At the DFT-r2SCAN level, Ga2MnZr (space group No. 123) shows a magnetic moment of 0.00 μB/atom.
According to r2SCAN+rVV10, K4Pu3S8Sb (space group No. 166) has a magnetic moment of 0.94 μB/atom.
At the DFT-r2SCAN level, Cl6CuLi2Pd (space group No. 1) shows a magnetic moment of 0.00 μB/atom.
According to r2SCAN+rVV10, BrClHPa (space group No. 160) has a magnetic moment of 0.50 μB/atom.
According to r2SCAN+rVV10, C16H34Cu2N8O2PtS4 (space group No. 2) has a magnetic moment of 0.03 μB/atom.
At the r2SCAN+rVV10 level, AsBa4 (space group No. 8) shows a magnetic moment of 0.17 μB/atom.
At the DFT-r2SCAN level, CePaN2Te (space group I4mm) shows a magnetic moment of 0.20 μB/atom.
At the DFT-r2SCAN level, Ti2FeNiBi2 (space group I-42d) shows a magnetic moment of 0.00 μB/atom.
At the DFT-r2SCAN level, GdTiGe (space group P4/nmm) shows a magnetic moment of 0.00 μB/atom. Measurements on GdTiGe (I4/mmm) find a saturation moment per atom of 2.333 μB (polycrystal, 10 K, saturation magnetisation).
According to DFT-r2SCAN, La10In3Sn3 (space group P-62m) has a magnetic moment of 0.27 μB/atom.
At the r2SCAN+U level, BaYMn2O5 (space group P4/mmm) shows a magnetic moment of 0.00 μB/atom. Experiment gives BaYMn2O5 (P4/nmm) a saturation moment per atom of 0.1056 μB (powder, magnetization).
At the r2SCAN+U level, Ge2MgMnO6 (space group No. 15) shows a magnetic moment of 0.00 μB/atom.
At the r2SCAN+U level, Mo2O13P3 (space group No. 9) shows a magnetic moment of 0.06 μB/atom.
According to DFT-r2SCAN, HfMn4V (space group No. 160) has a magnetic moment of 0.65 μB/atom.
According to DFT-r2SCAN, CoHfMnNb (space group No. 216) has a magnetic moment of 0.29 μB/atom.
According to r2SCAN+U, cobalt pyrovanadate (space group No. 14) has a magnetic moment of 0.00 μB/atom.
At the r2SCAN+U level, Fe2KO6 (space group No. 2) shows a magnetic moment of 0.00 μB/atom.
According to r2SCAN+rVV10, AgBr8Pu2Tl (space group No. 10) has a magnetic moment of 0.00 μB/atom.
At the DFT-r2SCAN level, BaO6RuTa (space group No. 149) shows a magnetic moment of 0.00 μB/atom.
At the DFT-r2SCAN level, CdEuMgP2 (space group No. 156) shows a magnetic moment of 1.40 μB/atom.
At the r2SCAN+U level, CrCsF3 (space group No. 140) shows a magnetic moment of 0.00 μB/atom.
At the r2SCAN+rVV10 level, CrSnTe4 (space group No. 74) shows a magnetic moment of 0.00 μB/atom.
At the DFT-r2SCAN level, MnNa3Sc3Se8 (space group No. 166) shows a magnetic moment of 0.00 μB/atom.
At the r2SCAN+U level, Cl6CuNaSc (space group No. 5) shows a magnetic moment of 0.00 μB/atom.